Task: estimate the HSE06@PBE result for the (0001) corundum-type In2O3 surface (film 9.7 angstroms in thickness).
Answer: theoretical Eg 2.8 eV
Measurements on bulk In2O3 (corundum (α), R-3c) find an optical gap of 3.7 eV.

Q: What does HSE06@PBE give for an isolated sheet of ordered Sn0.5Ge0.5Se?
A: The theoretical Eg is 1.5 eV.

Task: estimate the optB88-vdW result for an isolated sheet of 1T-HfS2 (#164) (1-layer-thick film).
Answer: theoretical Eg 1.4 eV
When bulk HfS2 (1T layered, P-3m1) is measured, the band gap is 2.0 eV.

Q: What does DFT-PBEsol give for the (10-10) 2H-GaSb surface (film 11.4 angstroms in thickness)?
A: The theoretical Eg is 0.4 eV.
Experiment gives GaSb (P63mc) a band gap of 0.84 eV (nanostructure, monochromated valence EELS onset).

Q: What does DFT-PBE give for an isolated sheet of ordered Sn0.5Ge0.5Se2?
A: The theoretical Eg is 0.3 eV.

Task: estimate the DFT-PBE result for the (111) antifluorite Mg2Ge surface (#225) (film 11.1 angstroms in thickness).
Answer: theoretical Eg 0.5 eV
Experiment gives bulk Mg2Ge (Fm-3m) a band gap of 0.57 eV (optical indirect gap).

Task: estimate the DFT (LDA) result for Mg2CdZnS4 (Pm).
Answer: theoretical Eg 2.4 eV

Task: estimate the RPBE result for Sc3Ta3Al2N2 (#38).
Answer: theoretical Eg 0.0 eV

Q: What does DFT-r2SCAN give for the (10-10) 4H-SiC surface (10.7 Å layer with hydrogen surface passivation)?
A: The theoretical Eg is 3.0 eV.
Experiment gives bulk SiC (4H, P63mc) a band gap of 3.2 eV (300 K).

Task: estimate the DFT-PBE result for the (11-20) 2H-Ag surface (film 5.9 angstroms in thickness).
Answer: theoretical Eg 0.0 eV
As measured, bulk Ag (Fm-3m) has a band gap of 0 eV (a metal, no gap).

Q: What does optB88-vdW give for an isolated sheet of W4S3O5 (#8) (2-layer)?
A: The theoretical Eg is 0.9 eV.

Q: What does DFT-PBEsol give for the (10-10) surface of Pb3SeTe2 (P-3m1) (11.6 Å film)?
A: The theoretical Eg is 0.4 eV.

Task: estimate the HSE06@PBE result for a sheet of HfZrSe4 (P21/m) (1 layer).
Answer: theoretical Eg 1.3 eV

Task: estimate the DFT-PBEsol result for Rb2O (#166).
Answer: theoretical Eg 0.2 eV

Q: What does HSE06@PBE give for the (101) ordered Na2S0.5Se0.5 surface (#123) (film 7.7 angstroms in thickness)?
A: The theoretical Eg is 3.1 eV.

Q: What does DFT-PBE give for the (010) surface of Ge2STe (Cm) (6.0 Å film)?
A: The theoretical Eg is 0.8 eV.